Calculated properties

orthorhombic CoFe (Amm2) by PBE -> mean atomic volume 11.4 Å³ per atom [observed: CoFe (Pm-3m): volume 11.66 Å³/atom (diffraction)]
hexagonal HfCoB (P-62m) by PBEsol -> mean atomic volume 11.5 Å³ per atom
tetragonal Pb2HfTiO6 (P4/mmm), external pressure of 15 GPa by PBE -> mean atomic volume 12.4 Å³ per atom
spinel MgIn2O4 by PBE -> mean atomic volume 13.2 Å³ per atom